Calculated properties

According to r2SCAN meta-GGA, Zr3InC4 [No. 221] has an atomic volume of 13 Å³ per atom.
At the r²SCAN+rVV10 level, AgSn4Se5 [No. 87] shows an atomic volume of 25 Å³ per atom.
According to r2SCAN meta-GGA, Cs2Ba(TeO3)2 [No. 166] has an atomic volume of 24 Å³ per atom.
At the r2SCAN meta-GGA level, Ti5Sn2 [No. 12] shows an atomic volume of 18 Å³ per atom.
According to r²SCAN+U, Mn3Ga2O8 [No. 12] has an atomic volume of 11 Å³ per atom.
According to HSE06 hybrid DFT, HgGa4P4Se [R3m] has an atomic volume of 22 Å³ per atom.
At the optB86b-vdW level, ZrPtSn [No. 216] shows an atomic volume of 22 Å³ per atom.
At the r2SCAN meta-GGA level, Mn2CrI4Br2 [C2/m] shows an atomic volume of 34 Å³ per atom.
According to HSE06 hybrid DFT, Zn3Al24O40 [No. 8] has an atomic volume of 9 Å³ per atom.
At the HSE06 hybrid DFT level, SrNb2Sb2O9 [I4/mmm] shows an atomic volume of 13 Å³ per atom.
According to r2SCAN meta-GGA, Sc3SnN [No. 221] has an atomic volume of 18 Å³ per atom.
According to r²SCAN+rVV10, CsSbO3 [No. 227] has an atomic volume of 16 Å³ per atom.
According to r2SCAN meta-GGA, Tm2CO [No. 15] has an atomic volume of 14 Å³ per atom.
At the r²SCAN+rVV10 level, Na2(O2)Br [No. 15] shows an atomic volume of 18 Å³ per atom.
According to HSE06 hybrid DFT, Mg2SnSiP4 [No. 82] has an atomic volume of 23 Å³ per atom.
According to r2SCAN meta-GGA, TmZnGe [No. 194] has an atomic volume of 19 Å³ per atom.
At the r2SCAN meta-GGA level, ScAlCO [No. 166] shows an atomic volume of 12 Å³ per atom. In experiments on it, the volume is 11.55 Å³/atom (293 K, diffraction).
According to r2SCAN meta-GGA, Zr5Ge4 [No. 92] has an atomic volume of 19 Å³ per atom.
According to r2SCAN meta-GGA, Pr2Dy3Si4 [No. 14] has an atomic volume of 24 Å³ per atom.
At the r2SCAN meta-GGA level, LuPaO4 [P4/mmm] shows an atomic volume of 13 Å³ per atom.
At the r2SCAN meta-GGA level, PZT 50/50 [No. 99] shows an atomic volume of 14 Å³ per atom.
According to r2SCAN meta-GGA, LiMnTiO4 [No. 15] has an atomic volume of 10 Å³ per atom.
According to r2SCAN meta-GGA, SrCaSi [Pnma] has an atomic volume of 30 Å³ per atom. Experiment gives it a volume of 30.63 Å³/atom (diffraction).
At the r2SCAN meta-GGA level, K2ZrGe2O7 [No. 15] shows an atomic volume of 14 Å³ per atom. In experiments on K2ZrGe2O7 (C2/c), the volume is 14.42 Å³/atom (diffraction).
At the r2SCAN meta-GGA level, Ti4GaAl5 [P4/m] shows an atomic volume of 16 Å³ per atom.
At the r²SCAN+rVV10 level, Dy2GaSn [No. 11] shows an atomic volume of 25 Å³ per atom.
According to r2SCAN meta-GGA, CaHf3O [Cmcm] has an atomic volume of 20 Å³ per atom.
According to r2SCAN meta-GGA, Y2CuSn6 [No. 65] has an atomic volume of 25 Å³ per atom.
At the r2SCAN meta-GGA level, CsPt2P2 [C2/m] shows an atomic volume of 25 Å³ per atom.
At the HSE06 hybrid DFT level, Ga2GeTe [No. 122] shows an atomic volume of 27 Å³ per atom.
At the r2SCAN meta-GGA level, CaVF5 [C2/c] shows an atomic volume of 14 Å³ per atom.
At the r²SCAN+rVV10 level, La6MoO12 [No. 148] shows an atomic volume of 16 Å³ per atom.